Simulation summary

Calculations on LiNbPtZn (space group No. 216) with LDA yield a single-crystal elastic constant C44 of 128.7 GPa, a ν (Hill average) of 0.305, a polycrystalline longitudinal sound velocity of 5.103 km s⁻¹, an aggregate shear-wave velocity VS of 2.701 km s⁻¹ and a θD from the mean sound velocity of 374.0 K.
With PET-OMat-S (machine-learned potential), we obtain for Co₇Cu₂Ru₃ (space group No. 156) an average volume per atom of 12 A^3/atom.
With r2SCAN, we obtain for AgNaPbSe₂ (space group No. 13) a formation enthalpy of -0.6 eV atom⁻¹.
With PBEsol, we obtain for Co₂Cu₄Pt (space group No. 1) a formation enthalpy of 0.0 eV atom⁻¹.
Calculations on Pd₃V₂ (space group No. 139) (+3% uniaxial strain along [110], other dimensions held) with PET-MAD-S 1.6 (machine-learned potential) yield an elastic strain energy of 9.541 meV atom⁻¹ and a uniaxial normal stress (compression negative) of 6.998 GPa.
With HSE06, we obtain for Cd₄HgSe₅TeZn (space group No. 8) (+1.5% uniaxial strain along [001]) a unit cell dimension a of 16.02 Å, a cell length b of 4.319 Å, a lattice parameter c of 10.52 Å, a mass density of 5.874 g/cm³, an average nearest-neighbour interatomic distance of 2.622 Å and a shortest bond length from Hg to its first coordination sphere of 2.665 Å.
With PET-OMat-S (machine-learned potential), we obtain for ordered Sn₁.₂₅Si₀.₇₅Pb (space group No. 156) a polycrystalline shear modulus in the Voigt-Reuss-Hill approximation of 15.92 GPa, a VRH Young's modulus of 41.72 GPa, a single-crystal elastic constant C11 of 59.86 GPa, a single-crystal elastic constant C12 of 27.88 GPa, a single-crystal elastic constant C13 of 20.92 GPa and a single-crystal elastic constant C33 of 71.33 GPa.
In the lab, ZrO2 (Fm-3m) shows a volume of 10.99 Å³/atom (diffraction). With HSE12, we obtain for c-zirconia an average volume per atom of 11 A^3/atom.
With r2SCAN, we obtain for MgZnBiSbN4 (space group Pc) (+2% biaxial strain in the (001) plane, other dimensions held) a calculated minimum vertical band gap of 1.788 eV.
With r2SCAN, we obtain for Ga₃Mg₂Os (space group No. 166) a formation enthalpy of -0.2 eV atom⁻¹.
Calculations on CoNi₃ (space group No. 139) (on the lattice of PtNi3) with PET-OMat-S (machine-learned potential) yield a polycrystalline shear modulus in the Voigt-Reuss-Hill approximation of 65.31 GPa, a VRH Young's modulus of 165.3 GPa, a single-crystal elastic constant C11 of 174.1 GPa, a single-crystal elastic constant C12 of 87.85 GPa, a single-crystal elastic constant C13 of 90.17 GPa and a single-crystal elastic constant C33 of 173.8 GPa.
Calculations on CSiSn₃ (space group No. 46) (at 1 GPa) with r2SCAN yield a unit cell dimension a of 2.936 Å, a cell length b of 5.675 Å, a lattice parameter c of 24.41 Å, a mass density of 6.471 g/cm³, an average nearest-neighbour interatomic distance of 2.325 Å and a shortest bond length from C to its first coordination sphere of 1.672 Å.
Calculations on CrMn₃W₂ (space group No. 166) with PBEsol yield a formation enthalpy of -0.1 eV atom⁻¹.
Calculations on AgIn₅Ni₃ (space group No. 119) (on the lattice of Au3AgIn5) with LDA yield an electronic density of states near the Fermi level (within about 0.2 eV) of 0.602 states/eV per atom.
With r2SCAN+D3(BJ), we obtain for NbS₈WZr₂ (space group No. 156) an average volume per atom of 21 A^3/atom.
Calculations on palladium (space group No. 225) with vdW-DF3-opt1 yield an electronic density of states near the Fermi level (within about 0.2 eV) of 2.294 states/eV per atom and a mean Fermi speed of 2.853 10⁵ m/s.
With HSE06, we obtain for NbNi₂Si (space group No. 225) a calculated energy gap of 0.0 eV.
Calculations on TiZr2C2 (space group Immm) with PBEsol yield an average volume per atom of 14 A^3/atom.
In experiments on unstrained BiVO4 (phase not stated), the refractive index is 2.45 (at 670 nm, mean index). With HSE06+BSE, we obtain for tetragonal zircon BiVO4 (space group I41/amd) (-0.8% biaxial strain in the (100) plane) a binding energy E_bind of the lowest momentum-direct exciton of 0.483 eV, a lowest bright exciton energy of 3.340 eV and a 589 nm refractive index with excitonic contributions included of 2.448.
With r2SCAN, we obtain for Au₉Ga₂Zn (space group No. 123) (remark: doubtful: it includes the strain energy of another functional's geometry) a formation enthalpy of -0.1 eV atom⁻¹.
Calculations on ordered Si₀.₅Ge₀.₃₇₅Sn₀.₁₂₅ (space group No. 35) with PBEsol yield a threshold energy for strong absorption (10 per micrometer) of 1.585 eV, a spectral reflectance at 589 nm of 46.40 %, an index of refraction at 589 nm of 4.997, an index of refraction at 193 nm of 0.705 and an extinction coefficient at 193 nm of 2.501.
With MACE-MPA-0 (machine-learned potential), we obtain for La₂MgO₆Zr (space group No. 148) a formation enthalpy of -3.4 eV atom⁻¹.
Calculations on Cu₄GeNi₂O₁₀Si (space group No. 8) with PBEsol (remark: doubtful) yield an average volume per atom of 11 A^3/atom.
Calculations on CN (space group No. 58) with PET-OMAD-S+D3(BJ) (machine-learned potential) yield an average volume per atom of 6 A^3/atom.
Calculations on GeSiV₂Zr₂ (space group No. 107) with SCAN yield an electronic density of states near the Fermi level (within about 0.2 eV) of 0.515 states/eV per atom.
Calculations on Hf₂Ni₄P₄Zr (space group No. 121) with r2SCAN yield an average volume per atom of 15 A^3/atom.
With HSE06, we obtain for AgCNO (space group No. 6) a calculated minimum vertical band gap of 2.950 eV and a median optical transition energy E_med of 6.710 eV.
Calculations on BeHg₄Se₅ (space group No. 82) (-0.8% biaxial strain in the (100) plane) with r2SCAN yield a lattice parameter c of 5.946 Å, a mass density of 7.595 g/cm³, an average nearest-neighbour interatomic distance of 2.455 Å, a shortest bond length from Be to its first coordination sphere of 2.249 Å, a maximum distance from Be to its first-shell neighbors of 2.253 Å and a strain perpendicular to the (100) plane of 1.017 %.
With PBEsol, we obtain for CZTS (space group No. 40) (+2.4% uniaxial strain along [100], other dimensions held) a calculated energy gap of 0.0 eV.
With r2SCAN+rVV10, we obtain for Hf₄Ni₃Zn (space group No. 123) a formation enthalpy of -0.3 eV atom⁻¹.
Calculations on Ba2ScBiO6 (space group R-3) with PBEsol yield a CBM effective mass of 0.54 m_e.
With rev-vdW-DF2, we obtain for Li₄O₅U (space group No. 87) a calculated energy gap of 2.1 eV.